{"compound": "L12 lanthanum tristannide", "system": "+2.25% uniaxial strain along [001]", "expt.": "unstrained LaSn3 (Pm-3m): volume 27.17 Å³/atom (diffraction)", "method": "DFT-PBE", "volume [Å³ per atom]": 28.1}
{"compound": "KTO", "space_group": "Pnma", "method": "DFT-PBEsol", "hole effective mass (harmonic mean over directions) [m₀]": 1.533}
{"compound": "WPbLi2O6", "space_group": "P4/m", "method": "DFT-PBEsol", "computed direct band gap [eV]": 0.210}
{"compound": "ReSSe", "space_group": "R3m", "method": "LAK", "DOS within ~0.2 eV of EF [states/eV per atom]": 0.879, "avg. Fermi velocity vF [10⁵ m/s]": 2.609}
{"compound": "L10 FeNi", "system": "at 5 GPa", "expt.": "Fe0.5Ni0.5 (alloy, Fm-3m) at ambient pressure: ordered moment 2.54 μB (single crystal, for Fe, 300 K, disordered, neutron scattering)", "method": "DFT-r2SCAN", "DOS within ~0.2 eV of EF [states/eV per atom]": 0.575, "avg. Fermi velocity vF [10⁵ m/s]": 5.529, "electron spin polarization in an energy window around EF [%]": -57.61, "highest spin moment of any atom [μB]": 3.073}
{"compound": "CoTiSi", "space_group": "P-62m", "system": "-1% uniaxial strain along [1-100]", "method": "DFT-PBEsol", "DOS within ~0.2 eV of EF [states/eV per atom]": 0.728}
{"compound": "AlTi6N7", "space_group": "C2/m", "system": "on the lattice of Ga6AlN7", "method": "DFT-PBE", "DOS within ~0.4 eV of EF [states/eV per atom]": 0.364}
{"compound": "NaBiS2", "space_group": "R-3m", "method": "MACE-MPA-0 (machine-learned potential)", "relative total energy (P4/mmm phase taken as zero) [meV atom⁻¹]": -99.47}
{"compound": "MgAu3", "space_group": "Pm-3m", "method": "PET-OMat-S (machine-learned potential)", "E_form [eV atom⁻¹]": -0.41}
{"compound": "MoCrC", "space_group": "P3m1", "method": "WC", "remark": "doubtful: it includes the strain energy of another functional's geometry", "E_form [eV atom⁻¹]": -0.09}
{"compound": "ZrHfS2Se2", "space_group": "P1", "system": "P1 order with 50% unlike pairs", "method": "HSE06@PBE", "computed band gap Eg [eV]": 2.75}
{"compound": "SnSi5C6", "space_group": "C2", "system": "at 15 GPa", "method": "DFT-r2SCAN", "electron effective mass m* [m₀]": 0.29}
{"compound": "In2Sr4PN", "space_group": "Amm2", "system": "+2% uniaxial strain along [100]", "method": "DFT-PBE", "remark": "doubtful: the average over energy may be far from the value at the Fermi level itself, and can even change the other way", "DOS within ~0.2 eV of EF [states/eV per atom]": 0.513}
{"compound": "WHfO4", "space_group": "Pc", "system": "+2% uniaxial strain along [001]", "method": "DFT-r2SCAN", "DOS within ~0.4 eV of EF [states/eV per atom]": 0.331}
{"compound": "Ga5P2Bi3", "space_group": "Imm2", "system": "-3% biaxial strain in the (100) plane", "method": "WC", "remark": "doubtful: the k-mesh, or the interpolation on it, may be too coarse", "DOS within ~0.2 eV of EF [states/eV per atom]": 0.070}
{"compound": "Sb2GeO5", "space_group": "Cmc21", "method": "DFT-PBEsol", "E_form [eV atom⁻¹]": -1.45}
{"compound": "ordered Sn0.25Si0.75", "space_group": "Pmn2_1", "system": "+3.6% shear strain between [010] and [100]", "method": "DFT-r2SCAN", "average distance from each atom to its closest neighbor [Å]": 2.404, "minimum first-shell distance around Si [Å]": 2.347, "maximum distance from Si to its first-shell neighbors [Å]": 2.606}
{"compound": "Sc2PbTe4", "space_group": "R-3m", "method": "rev-vdW-DF2", "electron effective mass m* [m₀]": 1.65}
{"compound": "Ni4MgS6", "space_group": "R-3", "system": "-0.5% uniaxial strain along [0001]", "method": "DFT-r2SCAN", "volume [Å³ per atom]": 14.6}
{"compound": "GeSb2SeTe3", "space_group": "R3m", "system": "-1.2% uniaxial strain along [0001]", "method": "DFT-PBEsol", "average transverse strain [%]": 0.368}
{"compound": "GaTlO2", "space_group": "Fd-3m", "system": "at 5 GPa", "method": "DFT-r2SCAN", "a [Å]": 8.192, "theoretical density [g/cm3]": 7.397, "average distance from each atom to its closest neighbor [Å]": 2.179, "mean Tl-site bond distance (CN = 20) [Å]": 3.457}
{"compound": "CrBiS2Br2", "space_group": "Pmm2", "system": "+3.6% uniaxial strain along [010]", "method": "rev-vdW-DF2", "DOS within ~0.2 eV of EF [states/eV per atom]": 0.259, "electron spin polarization in an energy window around EF [%]": 98.99, "highest spin moment of any atom [μB]": 3.019, "ΔE vs. the undeformed cell [meV atom⁻¹]": 6.502, "σ (uniaxial, tension positive) [GPa]": 2.282}
{"compound": "rutile palladium dioxide", "system": "at 4 GPa", "method": "DFT-r2SCAN", "DOS within ~0.2 eV of EF [states/eV per atom]": 0.676}
{"compound": "Ru3TiO8", "space_group": "C2/m", "method": "DFT-r2SCAN", "DOS within ~0.4 eV of EF [states/eV per atom]": 0.639}